tetragonal TaFe4Al3 intermetallic (space group P4/mmm) by r2SCAN meta-GGA => atomic volume 13 A^3/atom
cubic lithium silver zirconium selenide (LiAg3ZrSe4) (space group P-43m) by SevenNet-0 (machine-learned potential) => atomic volume 27 A^3/atom
orthorhombic tin zinc oxide (Sn2ZnO3) (space group Pmn21) by HSE06 hybrid DFT => atomic volume 20 A^3/atom
tetragonal Sr2Pd intermetallic (space group I4/mcm) by r2SCAN meta-GGA => atomic volume 34 A^3/atom
Y4Au3Zn (space group P4/mmm) by DFT (PBEsol) => atomic volume 22 A^3/atom
monoclinic magnesium cadmium selenide (Mg2CdSe3) (space group Cc) by SevenNet-l3i5 (machine-learned potential) => atomic volume 28 A^3/atom
monoclinic ordered LaAs0.8Sb0.2 (space group C2/m) by DFT (PBEsol) => atomic volume 29 A^3/atom
YWN3 (space group Ama2) by PET-OMat-S+D3(BJ) (machine-learned potential) => atomic volume 15 A^3/atom
monoclinic yttrium copper oxide (YCuO2) (space group C2/m) by r2SCAN meta-GGA => atomic volume 15 A^3/atom
Cr2ZnC (space group R-3m) by MACE-MPA-0 (machine-learned potential) => atomic volume 11 A^3/atom
orthorhombic Ni3Pd3AgBi intermetallic (space group Amm2) by DFT-LDA (remark: doubtful) => atomic volume 14 A^3/atom
orthorhombic ZrAgInSn intermetallic (space group Pmmm) by HSE06 hybrid DFT => atomic volume 21 A^3/atom
Ba2SrAu3Zn6Ga3 (space group Fmm2) by MACE-MPA-0 (machine-learned potential) => atomic volume 23 A^3/atom
rhombohedral holmium thallium selenide (HoTlSe2) (space group R-3m) by SevenNet-0 (machine-learned potential) => atomic volume 29 A^3/atom
tetragonal cadmium tin selenide (Cd4SnSe5) (space group I4/mmm) by r2SCAN+rVV10 => atomic volume 23 A^3/atom
YPt4Ge (space group Pmma) by DFT (PBEsol) => atomic volume 17 A^3/atom
Mn3Fe (space group I4/mmm) by PET-OMat-S (machine-learned potential) => atomic volume 11 A^3/atom
rhombohedral Ir3Co4 intermetallic (space group R-3m) by SevenNet-l3i5 (machine-learned potential) => atomic volume 13 A^3/atom
monoclinic Lu5Ir2 intermetallic (space group C2/c) by MACE-MPA-0 (machine-learned potential) => atomic volume 25 A^3/atom; vs lab value: volume = 23.72 Å³/atom (diffraction)
orthorhombic ordered Cd0.6Hg0.4Se0.2Te0.8 (space group Imm2) by r2SCAN+D3(BJ) => atomic volume 33 A^3/atom
Ti6Fe2Co3Ir (space group I4mm) by PET-OMat-S (machine-learned potential) => atomic volume 14 A^3/atom
monoclinic ordered Cd0.2Hg0.8Se0.4S0.6 (space group C2) by DFT (PBEsol) => atomic volume 27 A^3/atom
monoclinic barium bismuth antimonide (Ba4Bi7Sb) (space group P2/m) by MACE-MPA-0 (machine-learned potential) => atomic volume 37 A^3/atom
Cs3BiTe3 (space group R3m) by r2SCAN meta-GGA => atomic volume 50 A^3/atom
cubic vanadium molybdenum silicide (V6MoSi) (space group Pm-3) by r2SCAN meta-GGA => atomic volume 13 A^3/atom
monoclinic CaB2F8 (space group C2/m) by DFT-LDA => atomic volume 10 A^3/atom; vs lab value: CaB2F8 (Pbca): volume = 12.56 Å³/atom (diffraction)
monoclinic VPdAu intermetallic (space group C2/c) by PET-OMat-S (machine-learned potential) => atomic volume 15 A^3/atom
monoclinic BiAs5Sb2Se4Te8 (space group Pm) by HSE06+D3 => atomic volume 29 A^3/atom
monoclinic lanthanum yttrium lutetium silicide (LaY6LuSi8) (space group Cm) by HSE06 hybrid DFT => atomic volume 22 A^3/atom
monoclinic ordered Mg0.2Zn0.1Hg0.7S0.6Se0.4 (space group C2) by DFT (PBEsol) => atomic volume 26 A^3/atom
CdHg4Te5 (space group I-4m2) by PET-OMAD-S+D3(BJ) (machine-learned potential) => atomic volume 33 A^3/atom
Y2Sc6Sb7As (space group Imm2) by SevenNet-l3i5 (machine-learned potential) => atomic volume 26 A^3/atom